According to DFT-HSE06, the lanthanum copper indium oxide LaCu2InO4 [P-3m1] has an a-axis length of 3.597 Å, a unit cell dimension c of 11.44 Å, a crystal density of 5.763 g/cm3 and a mean nearest-neighbour distance of 1.944 Å. According to r2SCAN-L, VPtS3Te [P3m1] (remark: doubtful: it includes the strain energy of another functional's geometry) has a formation energy of -0.58 eV per atom. According to DFT-PBEsol, the Ti-W compound TiW4 [I4/m] has a lowest q = 0 optical phonon frequency ν_opt (minus sign if imaginary) of 153.9 cm⁻¹. According to PET-OMat-S (machine-learned potential), the Ta-Ti-Nb compound Ta2TiNb3 [R-3m] (remark: without LO-TO splitting) has an ω_max(Γ) of 380 cm⁻¹. At the SevenNet-l3i5 (machine-learned potential) level, the Y-Ru-In compound Y3Ru2In [P4/mmm] (+2% biaxial strain in the (110) plane) shows a lowest q = 0 optical phonon frequency ν_opt (minus sign if imaginary) of 42.59 cm⁻¹. Measurements on unstrained Ag2ZnSiS4 (Pc) find an optical gap of 3.28 eV (at an unstated temperature, by diffuse reflectance spectroscopy). According to r2SCAN+D3(BJ)-ATM, wurtzite-kesterite Ag2ZnSiS4 (+3% biaxial strain in the (010) plane) has a computed minimum vertical band gap of 2.244 eV. According to r2SCAN+D3(BJ), Ba2GeO4 [I4/mmm] (on the lattice of Ba2SnO4) has a computed minimum vertical band gap of 3.028 eV. At the DFT-PBEsol level, Rb3WO3F3 [R3] shows an elastic stiffness c33 of 34.49 GPa, an elastic stiffness c44 of 16.71 GPa, a Voigt-Reuss-Hill Poisson ratio ν_VRH of 0.326, an isotropic aggregate V_P of 3.215 km/s, an aggregate shear-wave velocity V_S of 1.633 km/s and a Debye temperature from elastic constants of 204.6 K. At the DFT-r2SCAN level, the francium gold bromide Fr4AuBr3 [Cmmm] shows a formation energy of -1.59 eV per atom. According to rMS-RPBEl, Zn4Pb2Se4TeS [Cm] (remark: doubtful) has an average electron effective mass of 0.47 m_e. According to DFT-HSE06, Hf3BN2 [Immm] (remark: without LO-TO splitting) has an ω_max(Γ) of 688 cm⁻¹. At the PET-OMat-S (machine-learned potential) level, BaSe2S [P-421m] (-2% uniaxial strain along [100]) shows a lowest q = 0 optical phonon frequency ν_opt (minus sign if imaginary) of 52.96 cm⁻¹. At the DFT-r2SCAN level, Er2BiS2 [I4/mmm] (remark: doubtful) shows a volume per atom of 27.5 Å3/atom. According to DFT-PBEsol, the lanthanum lutetium scandium oxide La6LuScO2 [Fm-3m] (+1% biaxial strain in the (001) plane, other dimensions held) (remark: without LO-TO splitting) has an ω_max(Γ) of 333 cm⁻¹. At the r2SCAN+SOC level, KLiAgVTe4 [I-4] shows a formation energy of -0.56 eV per atom. According to MACE-MPA-0 (machine-learned potential), Hf2CN4 [P-3m1] has an elastic stiffness c44 of 25.64 GPa, a Voigt-Reuss-Hill Poisson ratio ν_VRH of 0.385, an isotropic aggregate V_P of 5.025 km/s, an aggregate shear-wave velocity V_S of 2.173 km/s and a Debye temperature from elastic constants of 317.1 K. According to AM05, Ca3AlGa2Si2NbO14 [C2] (+1% uniaxial strain along [100], other dimensions held) has a computed band gap of 3.77 eV. According to PET-OMat-S+D3(BJ) (machine-learned potential), Cs3KAg2P2 [Pm] has a lowest q = 0 optical phonon frequency ν_opt (minus sign if imaginary) of 45.98 cm⁻¹. At the DFT-PBEsol level, ScTi2Nb3Mo3Ga3 [Cmm2] (remark: doubtful: it relaxed to a cell whose proportions differ from the given one's by over 8%) shows a volume per atom of 16.1 Å3/atom. At the SevenNet-l3i5 (machine-learned potential) level, the indium gallium aluminum antimonide In2GaAlSb4 [R3m] shows a volume per atom of 33.2 Å3/atom. According to DFT-PBEsol, Ti2GeSi2 [Immm] has a lowest q = 0 optical phonon frequency ν_opt (minus sign if imaginary) of 78.53 cm⁻¹. According to PET-OMAD-S (machine-learned potential), the rubidium lithium copper bromide RbLiCu2Br4 [I222] has a formation energy of -1.02 eV per atom. According to MS2, zinc-blende SiGe (+1.5% uniaxial strain along [110]) has an E(ε) − E(0) of 2.495 meV per atom and a uniaxial stress (+ tensile, − compressive) of 2.326 GPa. At the PET-OMat-S (machine-learned potential) level, LiAlI4 (lithium tetraiodoaluminate) [I-4] shows a formation energy of -1.02 eV per atom.